First-principles data

perovskite YTiO3 [Pnma] by r2SCAN+D4 (remark: without LO-TO splitting) => highest zone-center phonon frequency 613 cm-1; vs experimental value: highest zone-centre phonon 650 cm⁻¹ (single crystal, 80 K, polarized Raman scattering)
alpha-germanium monosulfide by SCAN => volume 22 Å³/atom; vs experimental value: volume 20.48 Å³/atom (diffraction)
strontium magnesium fluoride (SrMgF4) [P21, #4] by revTPSS => lattice constant a 7.550 Å, lattice constant b 16.956 Å, lattice constant c 7.837 Å, cell angle β 104.94 degrees
beta-HfB2O5 by BLYP => isotropic shear modulus 128 GPa, isotropic Young's modulus 318 GPa, isotropic Poisson's ratio 0.246, elastic constant C11 371 GPa, elastic constant C12 124 GPa, elastic constant C13 91.2 GPa
CuF [F-43m] by LAK => volume 14 Å³/atom
green phase CuSm2BaO5 by r2SCANh (remark: 4f levels left out) => calculated least direct gap 3.01 eV
millerite (nickel monosulfide) by PBE+U => net magnetic moment 0.3 μB/atom
monoclinic zinc diarsenide by DFT (r2SCAN) => cohesive energy 2.63 eV per atom